With GGA-PBEsol, we obtain for GaPd6CaSr (Cm, monoclinic) a calculated energy gap of 0.00 eV.

With DFT-LDA, we obtain for a (010) slab of Mo2TiZrC4 (C2/m, monoclinic) (7.7 Å slab) a calculated energy gap of 0.00 eV.

Calculations on the (010) surface of PtNi3Si4 (P21/m) (8.5 Å film) with vdW-DF-cx yield a calculated energy gap of 0.00 eV.

With r²SCAN, we obtain for the (110) surface of wolframite-type ScNbO4 (P2/c) (7.3 Å film) a calculated energy gap of 3.45 eV. When bulk ScNbO4 (monoclinic wolframite-type, P2/c) is measured, the band gap is 4.8 eV (powder, UV-vis diffuse reflectance).

Calculations on Zn3BeSeTe3 (Cm, monoclinic) with r2SCAN+rVV10 yield a calculated energy gap of 1.49 eV.

Calculations on Ir2Ni8Zn (C2/m) with HSE yield a calculated energy gap of 0.00 eV.

With HSE, we obtain for a (100) film of Mo2Y2Ge2C (thickness ≈ 9 Å, indices referred to the ordered cell, Nb substituted for the outermost Mo) a calculated energy gap of 0.00 eV.

Calculations on the (10-10) surface of MoBiF6 (R-3) (4.9 Å film) with HISS yield a calculated energy gap of 4.10 eV.

Calculations on a (110) slab of Rh8Ti (I4/mmm, tetragonal) (22.8 Å slab) with r2SCAN+SOC yield a calculated energy gap of 0.00 eV.

Calculations on a sheet of PbCa2Br6 (C2/m, monoclinic) (2L) with HSE06+D3 yield a calculated energy gap of 4.45 eV.

Calculations on a (101) slab of GaNb4Ge (P4/mcc, tetragonal) (4.0 Å slab) with HSE yield a calculated energy gap of 0.00 eV.

Calculations on a (001) slab of ZnTi2O (Cmcm, orthorhombic) (6.2 Å slab) with v2-sregTM yield a calculated energy gap of 0.00 eV.

With HISS, we obtain for antifluorite Rb2O (Fm-3m) a calculated energy gap of 3.30 eV.

Calculations on a (11-20) slab of WC-type hafnium monosulfide (6.7 Å slab) with WC yield a calculated energy gap of 0.00 eV.

With rev-vdW-DF2, we obtain for a sheet of TaHf3Se4Te4 (Cm, monoclinic) (2L) a calculated energy gap of 0.00 eV.

With HSE06+D3(BJ), we obtain for AlInSe3 (Cmc21, orthorhombic) a calculated energy gap of 2.01 eV.

With HSE, we obtain for a (11-20) slab of HgCd2MgTe4 (R3m, rhombohedral) (4.6 Å slab) a calculated energy gap of 2.67 eV.

With HSE, we obtain for a (11-20) slab of Ga4HgAs4S (R3m, rhombohedral) (4.0 Å slab) (remark: doubtful: the cells may differ in a second way, such as a distortion that only some of them made, so their differences needn't come from the stated change) a calculated energy gap of 2.30 eV.

With HSE, we obtain for a (10-10) slab of Ga3NiRh2Hf3 (P-62m, hexagonal) (6.1 Å slab) a calculated energy gap of 0.00 eV.

Calculations on a (110) slab of ZnNiCoTi (F-43m, cubic) (6.1 Å slab) with HISS yield a calculated energy gap of 0.00 eV.

With PBEsol+DMFT, we obtain for a (10-10) film of Sn2MnY6 (thickness ≈ 14 Å, indices referred to the ordered cell, Pb substituted for the outermost Sn) a calculated energy gap of 0.00 eV.

With HISS, we obtain for a (010) slab of TiZrN (Pmmn, orthorhombic) (10.3 Å slab) a calculated energy gap of 0.00 eV.

Calculations on the (001) surface of InAs (P42/mnm) (10.8 Å film) with GGA-PBEsol yield a calculated energy gap of 0.26 eV. When bulk InAs (zinc blende, F-43m) is measured, the band gap is 0.36 eV.

Calculations on In2ScN3 (Immm, orthorhombic) with DFT-LDA yield a calculated energy gap of 0.76 eV.